Computed values

ordered Cd$_{0.2}$Zn$_{0.8}$Te (#160); r²SCAN+D4; directionally averaged hole effective mass (harmonic mean): 0.316 m_0
Cu2HfTe3 (P21/m); r2SCAN meta-GGA; directionally averaged hole effective mass (harmonic mean): 0.403 m_0
KCoO2 (P4/nmm), -2% biaxial strain in the (001) plane; r2SCAN meta-GGA (remark: not the ground state); largest local magnetic moment (spin contribution): 2.811 μB; energy relative to the unstrained structure: 7.031 meV per atom; ⟨σ$_∥$⟩ (tension positive): -3.978 GPa
TiIn$_3$ (#139); BEEF-vdW; volume: 22.0 A^3/atom
ordered In$_{0.4}$Ga$_{0.6}$As$_{0.4}$Sb$_{0.6}$ (#160); r2SCAN meta-GGA; lattice constant a: 4.331 Å; unit-cell edge length c: 53.21 Å; ρ$_{calc}$: 5.498 g/cm³; average distance from each atom to its closest neighbor: 2.602 Å; shortest bond length from Sb to its first coordination sphere: 2.644 Å; longest Sb bond length in the first coordination shell: 2.834 Å
Y$_4$Al$_2$O (#139); HSE06 hybrid DFT (remark: doubtful: the average over energy may be far from the value at the Fermi level itself, and can even change the other way); electronic density of states near the Fermi level (within about 0.2 eV): 0.260 states/eV per atom
ordered GaP$_{0.2}$As$_{0.4}$Sb$_{0.4}$ (#44); HSE12s; theoretical minimum vertical band gap: 0.893 eV; directionally averaged hole effective mass (harmonic mean): 0.131 m_0; VRH shear modulus G: 44.30 GPa; Young's modulus E in the Hill approximation: 109.0 GPa; VRH Poisson's ratio: 0.231; Vickers hardness H$_V$ from an empirical formula: 6.689 GPa
Ga (#63); HSE06 hybrid DFT; volume: 18.6 A^3/atom [measured: volume = 18.68 Å³/atom (257 K, diffraction)]
CuAl2-type Ta$_2$Ni (#140), (001) plane strained biaxially by +1.5%; HSE06 hybrid DFT; volume: 15.8 A^3/atom [measured: unstrained Ta2Ni (I4/mcm): volume = 15.55 Å³/atom (diffraction)]
wolframite-type NiMoO$_4$ (#13), (001) plane strained biaxially by -3%; PBEsol+DMFT (remark: not the ground state); max. long-lived d moment (PM state): 1.810 μB; largest instantaneous d-shell magnetic moment: 1.869 μB
SrPdAg$_4$ (#187); r2SCAN meta-GGA; electronic density of states near the Fermi level (within about 0.2 eV): 0.274 states/eV per atom; unscreened plasma energy averaged over polarisation directions: 5.558 eV; Drude plasma frequency for light polarized in the basal plane: 5.267 eV; Drude plasma frequency for light polarized along c: 6.098 eV; ρ × λ (directional average): 15.19 10⁻¹⁶ Ω m²; product of resistivity and electron mean free path in the ab plane: 16.84 10⁻¹⁶ Ω m²
Cs$_2$LiAlCl$_6$ (#225), under an applied pressure of 1 GPa; HSE06 hybrid DFT; volume: 25.1 A^3/atom